Calculated properties

Within GGA-PBEsol, the (111) Au surface (4.7 Å thin film) (remark: doubtful) is found to have a density of states N(E) averaged over approximately E_F ± 0.2 eV of 0.307 states/eV per atom.
ordered PbTe₀.₂₅S₀.₇₅ in Pm3̄m, No. 221 was studied in GGA-PBE (remark: doubtful: the cell and its end members may not have kept one structure), where its ΔH_mix relative to PbS (Fm3̄m) and PbTe (Fm3̄m) equals 71.49 meV atom⁻¹.
Zinc replacing gallium in In₃GaSe₂S₂ in P3m1, No. 156 (doped at 1 in 4, biaxially strained by -3% in the (0001) plane) was studied in PBE+D3(BJ), where its unit-cell parameter a equals 3.770 Å, its cell length c equals 16.31 Å, its ⟨d⟩ from the doped site to its 4 NNs equals 2.477 Å and its relative change in volume per atom equals -1.739 %.
Within GGA-PBE, Li₂CdGeO₄ in C222₁, No. 20 is found to have a volume per atom of 12.9 Å3/atom. In the lab, Li2CdGeO4 (Pmn21) shows a volume of 11.65 Å³/atom (diffraction).
Germanium replacing indium in 2H-AgInO₂ in P6₃/mmc, No. 194 (on 1 of 8 sublattice sites) was studied in SCAN, where its calculated widest gap in the density of states around E_F equals 0.215 eV and its calculated energy gap between occupied and unoccupied states equals 0.000 eV. As measured, undoped AgInO2 (3-layer polytype, R-3m) has a band gap of 2.05 eV (powder, diffuse reflectance).
Gallium replacing platinum in TiPtS₂Se₂ in P3̄m1, No. 164 (on 1 of 4 sublattice sites) was studied in PET-OMat-S (machine-learned potential) (remark: doubtful: it includes the strain energy of another functional's geometry), where its substitution energy E_sub equals 0.07 eV.
Within r2SCAN meta-GGA, AlGa₃P₃As in Cm, No. 8 is found to have a calculated electronic band gap of 1.76 eV.
Within r2SCAN meta-GGA, silicon replacing antimony in In₃P₂Sb in P3m1, No. 156 (on 1 of 4 sublattice sites) is found to have a unit-cell parameter a of 4.270 Å, a cell length c of 10.64 Å, a ⟨d⟩ from the doped site to its 4 NNs of 2.565 Å and a relative change in volume per atom of -2.519 %.
A neutral silicon vacancy (site 2 of 3) in ordered Ge₀.₃₇₅Si₀.₆₂₅ in C2/c, No. 15 (supercell size: 32 atoms, chemical potential limit: Si-rich) was studied in PET-OMat-S (machine-learned potential), where its energy of formation equals 2.98 eV.
Within GGA-PBEsol, a neutral Te vacancy (site 4 of 6) in Be2ZnCd3Te6 in P1 (36-atom cell) is found to have a mean outward relaxation of the nearest neighbours around the defect of -0.018 Å and a maximum atomic displacement in the host lattice of 1.339 Å.
Within GGA-PBE, PtNiGe₂ in Pmn2₁, No. 31 is found to have a volume per atom of 15.4 Å3/atom.
A two-dimensional (2D) nanosheet of ordered InSe₀.₅S₀.₅ in P3̄m1, No. 164 (1-layer-thick film) was studied in PBE+D3(BJ) (remark: doubtful), where its E_vac − E_CBM equals 4.40 eV.
the (100) ordered Sn₀.₂₅Si₀.₇₅ surface in Pmn2₁, No. 31 (hydrogen-terminated film, 4.0 Å thick) was studied in r2SCAN meta-GGA, where its ionization potential (IP) equals 5.19 eV.
normal spinel MgGa₂O₄ was studied in GGA-PBEsol, where its unit-cell parameter a equals 8.363 Å. In experiments on it, a = 8.28 Å (partly inverse spinel, inversion parameter 0.33).
N substituting for O in SrCu2O2 in Fddd (1 in 12) was studied in MS2, where its total spin magnetic moment of the cell equals 1 Bohr magnetons and its highest spin moment of any atom equals 0.164 Bohr magnetons.
Within HSE06@PBE, the (110) surface of Ta2O5 in Cmmm (14.9 Å film) is found to have an ionization potential (IP) of 7.68 eV.
HfS₂ in P6₃mc, No. 186 was studied in HSE06 hybrid DFT, where its calculated widest gap in the density of states around E_F equals 1.727 eV and its calculated energy gap between occupied and unoccupied states equals 1.727 eV. Measurements on HfS2 (P-3m1) find a band gap of 1.96 eV (indirect).
Within PBE+D3(BJ), a neutral platinum vacancy in moncheite (PtTe₂) (supercell size: 27 atoms, chemical potential limit: Te-rich) (remark: doubtful) is found to have an energy of formation of 0.81 eV.
Tin replacing magnesium in akimotoite (MgSiO₃) in R3̄, No. 148 (on 1 of 14 sublattice sites) was studied in r2SCAN meta-GGA, where its substitution energy E_sub equals 7.22 eV.
the (101) rutile-type SiO₂ surface (6.8 Å thin film) was studied in rVV10, where its ionization potential (IP) equals 7.25 eV. When SiO2 (amorphous) is measured, the ionisation energy is 9.4 eV.
Within GGA-PBEsol, Hg substituting for Ga (site 3 of 4) in InGa4Sb5 in Cm (1 in 12) (remark: doubtful) is found to have a substitution energy E_sub of 0.56 eV.
Within GGA-PBEsol, the (001) Zn₂C surface in P4₂/mnm, No. 136 (8.2 Å thin film) is found to have a density of states N(E) averaged over approximately E_F ± 0.2 eV of 0.225 states/eV per atom.
Within r2SCAN meta-GGA, neutral antisite niobium on the aluminum sublattice in A15 Nb₃Al (32 atoms/cell) is found to have a mean outward relaxation of the nearest neighbours around the defect of 0.024 Å and a maximum atomic displacement in the host lattice of 0.034 Å.
the (100) LiCu₃ surface in I4/mmm, No. 139 (5.5 Å thin film) was studied in GGA-PBE (remark: doubtful), where its density of states N(E) averaged over approximately E_F ± 0.2 eV equals 0.330 states/eV per atom.